DFT results

1. Ga<sub>2</sub>ZnSe<sub>2</sub>S<sub>2</sub> (C2): r2SCAN meta-GGA volume 23 A^3/atom
2. NaCl-type scandium bismuthide: r2SCAN+rVV10 volume 27 A^3/atom
3. Ca3MgFe2(CO3)6 (P-1): r2SCAN+U volume 11 A^3/atom
4. Y<sub>6</sub>PdBr<sub>10</sub> (yttrium palladium bromide) (P-1): r2SCAN+rVV10 volume 31 A^3/atom
5. MoTa<sub>2</sub>SeS<sub>5</sub> (Cm): r2SCAN+rVV10 volume 19 A^3/atom
6. YSi3N5 (P212121): r2SCAN meta-GGA volume 11 A^3/atom
7. Bi<sub>2</sub>Te<sub>2</sub>O<sub>7</sub> (C2/m): r2SCAN meta-GGA volume 17 A^3/atom
8. Zr3SnO8 (I-42m): r2SCAN meta-GGA volume 11 A^3/atom
9. Na<sub>3</sub>AgS<sub>2</sub> (sodium silver sulfide) (Ibam): r2SCAN meta-GGA volume 23 A^3/atom; vs experimental value: volume 23.06 Å³/atom (diffraction)
10. Sb2F7 (P21/m): r2SCAN+rVV10 volume 15 A^3/atom
11. MgZn2F6 (P42/mnm): r2SCAN meta-GGA volume 11 A^3/atom
12. Ca4Ta6O19 (I23): r2SCAN meta-GGA volume 14 A^3/atom
13. TlPbI3 (Cmcm): r2SCAN+rVV10 volume 41 A^3/atom; vs experimental value: volume 40.81 Å³/atom (diffraction)
14. ordered HgSe<sub>0.2</sub>S<sub>0.8</sub> (P3m1): r2SCAN+rVV10 volume 26 A^3/atom
15. BaInAlF6 (P3m1): r2SCAN meta-GGA volume 14 A^3/atom
16. K<sub>2</sub>LiAlP<sub>2</sub> (potassium lithium aluminum phosphide) (Ibam): r2SCAN meta-GGA volume 23 A^3/atom